compound; symmetry; system; experiment; theory; remark; result
MgSc2Pd3; P4/mmm, #123; ε_[110] = +2.4%, uniaxial; -; DFT-HSE06; without LO-TO splitting; highest zone-center phonon 284 cm-1
Pb2O3; P21/c; at 16 GPa; -; DFT-PBEsol; doubtful; "mean electronic relative permittivity 8.011; long-wavelength refractive index (mean over directions) 2.830"
MgSbS2Cl; C2/m, #12; -; -; DFT-r2SCAN; -; volume 23 Å³/atom
TlAsF6; R-3; +1.5% biaxial strain in the (11-20) plane; -; DFT-HSE06; -; computed band gap 6.3 eV
Ge4SSe2Te; C2/m, #12; -; -; DFT-HSE06; doubtful; hole mass (harmonic mean over directions) 0.047 m_e
Pd4Ge; Cmmm, #65; -; -; DFT-HSE06; -; "density of states within about 0.2 eV of the Fermi level 0.273 states/eV per atom; shear modulus (Hill average) 51.87 GPa; Young's modulus (Hill average) 140.2 GPa; Poisson's ratio (Hill average) 0.352; longitudinal speed of sound in a polycrystal 4.651 km/s; transverse speed of sound in a polycrystal 2.224 km/s"
KInSe; Cmcm, #63; constrained to the KAuSe lattice; -; DFT-HSE06; -; density of states within about 0.2 eV of the Fermi level 0.082 states/eV per atom
AgAlS2; P3m1; +0.75% biaxial strain in the (11-20) plane; unstrained AgAlS2 (I-42d): band gap = 3.19 eV (single crystal, 300 K, thermoreflectance); DFT-HSE06; -; computed smallest direct gap 3.040 eV